PET-OMAD-S (machine-learned potential) predicts that Zr<sub>2</sub>Ti<sub>2</sub>BiSb (space group I4mm, no. 107) (remark: without LO-TO splitting) has a highest-frequency Γ mode without LO–TO splitting of 280 1/cm.
DFT-PBEsol predicts that Sc2AlN3 (space group P-3m1) (remark: without LO-TO splitting) has a highest-frequency Γ mode without LO–TO splitting of 698 1/cm.
r²SCAN+D3(BJ) predicts that BiTlSe<sub>3</sub> (space group R3m, no. 160) (lattice parameters set to BiInSe<sub>3</sub> values) (remark: without LO-TO splitting) has a highest-frequency Γ mode without LO–TO splitting of 185 1/cm.
rVV10 gives cinnabar-type mercury(II) oxide (remark: without LO-TO splitting) a highest-frequency Γ mode without LO–TO splitting of 527 1/cm.
In the lab, GeAs (C2/m) shows a highest zone-centre phonon of 308 cm⁻¹ (single crystal, polarized Raman). PET-OMat-S (machine-learned potential) predicts that tetragonal germanium arsenide (remark: without LO-TO splitting) has a highest-frequency Γ mode without LO–TO splitting of 241 1/cm.
DFT-PBEsol predicts that SrZnInAl<sub>2</sub> (space group Imm2, no. 44) (remark: without LO-TO splitting) has a highest-frequency Γ mode without LO–TO splitting of 322 1/cm.
DFT-r2SCAN predicts that GaAl<sub>2</sub>N<sub>2</sub>P (space group Cm, no. 8) (+1.2% (100) biaxial strain) (remark: without LO-TO splitting) has a highest-frequency Γ mode without LO–TO splitting of 678 1/cm.
HSE03 predicts that tetragonal yttrium dicarbide (remark: without LO-TO splitting) has a highest-frequency Γ mode without LO–TO splitting of 1715 1/cm.
DFT-PBEsol predicts that ordered PbSi<sub>0.5</sub>Ge<sub>1.5</sub> (space group P3m1, no. 156) (remark: without LO-TO splitting) has a highest-frequency Γ mode without LO–TO splitting of 305 1/cm.
DFT-PBEsol gives Cu<sub>3</sub>TaS<sub>3</sub>Te (space group R3m, no. 160) (remark: without LO-TO splitting) a highest-frequency Γ mode without LO–TO splitting of 411 1/cm.
DFT-PBEsol gives TaCo3 (space group Pmmn) (remark: without LO-TO splitting) a highest-frequency Γ mode without LO–TO splitting of 279 1/cm.
HISS+SOC gives polonium dioxide (PoO<sub>2</sub>) (space group Fm-3m, no. 225) (+2% (001) biaxial strain) (remark: without LO-TO splitting) a highest-frequency Γ mode without LO–TO splitting of 491 1/cm.
r²SCAN+D3(BJ) predicts that BaBiO<sub>2</sub>Br (space group I4mm, no. 107) (remark: without LO-TO splitting) has a highest-frequency Γ mode without LO–TO splitting of 422 1/cm.
PET-OMat-S (machine-learned potential) predicts that PdAuZn (space group Cm, no. 8) (-0.75% (001) biaxial strain) (remark: without LO-TO splitting) has a highest-frequency Γ mode without LO–TO splitting of 182 1/cm.
SevenNet-0 (machine-learned potential) predicts that In6Al2O (space group Fm-3m) (remark: without LO-TO splitting) has a highest-frequency Γ mode without LO–TO splitting of 200 1/cm.
DFT-r2SCAN gives scandium disilicate (Sc<sub>2</sub>Si<sub>2</sub>O<sub>7</sub>) (space group P2<sub>1</sub>/c, no. 14) (lattice parameters set to Y<sub>2</sub>Si<sub>2</sub>O<sub>7</sub> values) (remark: without LO-TO splitting) a highest-frequency Γ mode without LO–TO splitting of 1120 1/cm.
DFT-HSE06 gives BeHgMg<sub>2</sub>S<sub>4</sub> (space group R3m, no. 160) (remark: without LO-TO splitting) a highest-frequency Γ mode without LO–TO splitting of 608 1/cm.
MACE-MPA-0 (machine-learned potential) gives LaRhP (space group I4<sub>1</sub>md, no. 109) (uniaxially strained by -0.8% along [110]) (remark: without LO-TO splitting) a highest-frequency Γ mode without LO–TO splitting of 259 1/cm.
PET-OMAD-S (machine-learned potential) predicts that BSi<sub>2</sub>Bi (space group I-42d, no. 122) (remark: without LO-TO splitting) has a highest-frequency Γ mode without LO–TO splitting of 710 1/cm.
DFT-PBEsol predicts that scandium monotelluride (ScTe) (space group P-6m2, no. 187) (remark: without LO-TO splitting) has a highest-frequency Γ mode without LO–TO splitting of 223 1/cm.
DFT-HSE06 gives BaRu<sub>2</sub>BP (space group I4mm, no. 107) (remark: without LO-TO splitting) a highest-frequency Γ mode without LO–TO splitting of 532 1/cm.
DFT-PBEsol predicts that Ag<sub>2</sub>CoSiO<sub>4</sub> (space group I-42m, no. 121) (remark: without LO-TO splitting) has a highest-frequency Γ mode without LO–TO splitting of 831 1/cm.
DFT-PBEsol predicts that Zr<sub>6</sub>CoSe<sub>2</sub> (space group P-62m, no. 189) (remark: without LO-TO splitting) has a highest-frequency Γ mode without LO–TO splitting of 238 1/cm.
DFT-r2SCAN gives NaCuC2 (space group P4/mmm) (+1% uniaxial strain along [100], other dimensions held) (remark: without LO-TO splitting) a highest-frequency Γ mode without LO–TO splitting of 2000 1/cm.